DFT results

1. orthorhombic rubidium potassium zinc germanide (RbKZnGe) [Amm2], Sr_K defect, 1 out of 8: HSEsol calculated widest gap near the Fermi level 0.319 eV, net spin moment of the cell 1 μB, largest spin moment on one atom 0.047 μB
2. GaAlTeS [P3m1], Bi substituting for Te, 1 in 9: HSE06+D3(BJ) (remark: doubtful: the k-mesh, or the interpolation on it, may be too coarse) calculated widest gap near the Fermi level 0.570 eV, net spin moment of the cell 1 μB, largest spin moment on one atom 0.202 μB
3. aluminum bismuth selenide (AlBiSe), Pb_Bi defect in a sheet, 1 out of 12: WC calculated widest gap near the Fermi level 0.506 eV, calculated gap between filled and empty levels 0.000 eV
4. Sr2Ca2SbBiO [I4mm], As substituting for Bi, 1 in 5: HSE06 calculated widest gap near the Fermi level 1.410 eV, calculated gap between filled and empty levels 1.410 eV
5. cubic francium sodium indium bromide (Fr₂NaInBr₆) [Fm3̄m], Inᵢ (q = 0) defect, 30-atom supercell: HSE06 calculated widest gap near the Fermi level 1.323 eV, calculated gap between filled and empty levels 0.000 eV
6. β-NOTa [P2₁/c], P_N defect, doped with 6.25% phosphorus: DD-RSH-CAM calculated widest gap near the Fermi level 2.432 eV, calculated gap between filled and empty levels 2.432 eV [lab value: undoped NOTa (P21/c): band gap 2.5 eV]
7. Ag2Zn2TeO6 [C2/m], Ga substituting for Zn, 1 in 8: BEEF-vdW calculated widest gap near the Fermi level 0.731 eV, calculated gap between filled and empty levels 0.000 eV
8. wolframite-type GaO₄Ta, H_O defect (next to 2 Ga and 1 Ta), 1 out of 16: r2SCAN+D3(BJ)-ATM calculated widest gap near the Fermi level 3.228 eV, calculated gap between filled and empty levels 0.540 eV [lab value: undoped GaO4Ta (P2/c): band gap 4.61 eV (powder, diffuse reflectance)]
9. LiBH4 [Ama2], Ge substituting for B, 1 in 8: TASK calculated widest gap near the Fermi level 3.198 eV, calculated gap between filled and empty levels 1.313 eV
10. In2Al3As3Sb2 [Imm2], P substituting for Sb (next to 4 Al), 1 in 10: BEEF-vdW calculated widest gap near the Fermi level 0.469 eV, calculated gap between filled and empty levels 0.469 eV
11. tavorite FLiNiO₄S: r2SCAN+rVV10 calculated widest gap near the Fermi level 2.988 eV, calculated gap between filled and empty levels 2.988 eV
12. tetragonal magnesium silver tin telluride (MgAg₂SnTe₄) [I4̄2m]: HSE06 calculated widest gap near the Fermi level 0.908 eV, calculated gap between filled and empty levels 0.908 eV
13. rhombohedral ordered Ga₀.₃₇₅Al₀.₆₂₅As₀.₅Sb₀.₅ [R3m]: HSE06 calculated widest gap near the Fermi level 0.578 eV, calculated gap between filled and empty levels 0.578 eV
14. monoclinic iron bismuth fluoride (FeBi₂F₈) [C2/m], v_F (q = 0) defect (2-fold site), 33-atom supercell: HSE06 (remark: doubtful: the cells may be in different spin or electronic states, so their differences needn't come from the stated change) calculated widest gap near the Fermi level 1.387 eV
15. beta-GaS [P63/mmc], Zn substituting for S, 1 in 16: HSE06 calculated widest gap near the Fermi level 0.327 eV, calculated gap between filled and empty levels 0.000 eV [lab value: undoped GaS (P63/mmc): band gap 2.55 eV (derivative of transmittance and reflectance spectra)]
16. Cd2Zn3Te5 [R3m], neutral Cd-on-Te antisite (site 3 of 5), 40-atom cell: DD-PBE0+SOC calculated widest gap near the Fermi level 0.516 eV [lab value: Cd0.4Zn0.6Te (alloy, zinc blende, F-43m): optical gap 1.7 eV (film, direct; thermally evaporated, annealed at 400 C in Ar, UV-VIS-NIR spectroscopy)]